Simulation summary

| crystal | symmetry | system | measured | theory | remark | result |
|---|---|---|---|---|---|---|
| Th2MoO12As2 | No. 15 | neutral oxygen vacancy defect, O-rich | - | DFT-r2SCAN | - | formation energy E_f 2.3 eV |
| V8HfLu7O24 | No. 6 | - | - | DFT-r2SCAN | - | formation energy -3.2 eV per atom |
| Sn4Cu4Sc3Na2 | No. 166 | - | - | r²SCAN+rVV10 | - | formation energy -0.4 eV per atom |
| Sc2Mo3O12 (scandium molybdate) | No. 15 | - | - | DFT-r2SCAN | - | volume 12 Å³ per atom |
| ZrPtSn | F-43m | (110) surface | - | DFT-r2SCAN | on (110), next to Pt, Sn and Zr | dissociative chemisorption energy of H2 with fragments on neighbouring sites at the r²SCAN level -1.34 eV |
| Ga2CuLi4SbS8(101) slab | No. 111 | - | - | DFT-r2SCAN | - | valence band maximum below the vacuum level 5.7 eV |
| TiBi5Si5BO21 | No. 1 | - | - | B3LYP | - | computed VBM–CBM gap 4.3 eV |
| InAu7Ni | No. 8 | - | - | DFT-r2SCAN | - | ρ 16.72 g/cm^3; energy relative to the most stable decomposition products 51 meV/atom; cohesion energy 3.46 eV per atom; D(EF) 0.34 per eV per atom |
| 2H-silicon carbide | No. 186 | - | band gap = 3.3 eV (2H, 298 K, indirect, approximate); SiC (3C, F-43m): smallest direct gap = 6.0 eV (298 K) | QSGW with the vertex | - | vertex-corrected QSGW band gap 3.70 eV; minimum direct band gap from QSGW with vertex corrections 5.52 eV |
| AlNiPt2 | No. 123 | - | - | r²SCAN+rVV10 | - | ρ 14.73 g/cm^3; energy relative to the most stable decomposition products -32 meV/atom; cohesion energy 5.92 eV per atom; D(EF) 0.41 per eV per atom |
| Ba7I2F12 | P-6 | (12-31) surface | - | DFT-r2SCAN | - | γ_surf 0.5 J/m² |
| Cr5Si3 | I4/mcm | - | - | DFT-r2SCAN | - | maximum local magnetic moment 2.34 μB; saturation magnetization 0.00 T; magnitude of the spin polarisation P at the Fermi energy 0.00 %; min(E_non-FM) − EFM -91 meV per magnetic atom |
| CaBa2B2N4 | No. 166 | - | - | r²SCAN+rVV10 | - | formation energy -1.3 eV per atom |
| Ga3InSe5 | No. 5 | - | - | r²SCAN+rVV10 | - | total magnetic moment per atom 0.0 μB/atom |
| chalcopyrite copper aluminum disulfide(110) slab | - | - | - | the study of adsorption in HSE06 (starting from r²SCAN's structures) | - | hybrid-DFT (HSE06) adsorption energy for *H 0.89 eV |
| Ni2CoB | No. 62 | - | - | DFT-r2SCAN | - | total magnetic moment per atom 0.5 μB/atom |
| Th3AsN3 | No. 136 | - | - | DFT-HSE06 | - | computed Eg^dir 1.62 eV; computed band gap with SOC 1.56 eV |
| In2BaSiSe2S4 | No. 144 | - | - | HSE06+D3 | - | total magnetic moment per atom 0.0 μB/atom |
| Ge6N7 | No. 175 | - | - | DFT-HSE06 | - | computed Eg^dir 2.95 eV |
| Eu2Pd3Ag14 | R-3m | (10-14) surface | - | DFT-r2SCAN | - | γ_surf 1.0 J/m² |
| BaMgO2 | R-3m | - | - | DFT-r2SCAN | - | G-modulus 29 GPa; Young modulus 79 GPa |
| Nb3BaO6 | No. 182 | - | - | DFT-r2SCAN | - | bulk modulus B 127 GPa |
| Pa2CaCO4 | No. 166 | - | - | DFT-r2SCAN | - | high-frequency dielectric constant ε∞ (r2SCAN) 7.47 |
| PdIn | Pm-3m | compare: mixture | formation enthalpy = -122.8 kJ/mol, or -0.6364 eV/atom (powder, 320 K, liquid-tin solution calorimetry) | BEEF-vdW | - | BEEF-vdW formation energy -0.481 eV per atom; BEEF-vdW ensemble spread in E_form 0.087 eV per atom; spread in the energy relative to the mixture of competing phases 34 meV/atom; ensemble probability of stability against decomposition into its competing phases 60 % |
| CdAs2O6 | P-31m | - | - | DFT-HSE06 | - | total magnetic moment per atom 0.0 μB/atom |
| BaSrZrNbO6 | R-3 | - | - | DFT-r2SCAN | - | formation energy -3.2 eV per atom |
| Ti7Al13 | P4/mmm | - | - | DFT-r2SCAN | - | formation energy -0.4 eV per atom |
| Pt7Ni9(01-12) slab | No. 166 | - | - | DFT-r2SCAN | - | γ_surf 1.8 J/m² |
| Y2CI2 | No. 164 | - | - | rev-vdW-DF2 | - | total magnetic moment per atom 0.0 μB/atom |
| Zn6Cu12PbGe5S24 | No. 5 | - | - | r²SCANh | - | volume 19 Å³ per atom |
| BaSnAs2 | C2/c | no spin | - | DFT-r2SCAN | - | computed Eg^dir 1.01 eV |
| Al2Sr2BaN4(010) slab | No. 52 | - | - | DFT-r2SCAN | - | γ_surf 1.1 J/m² |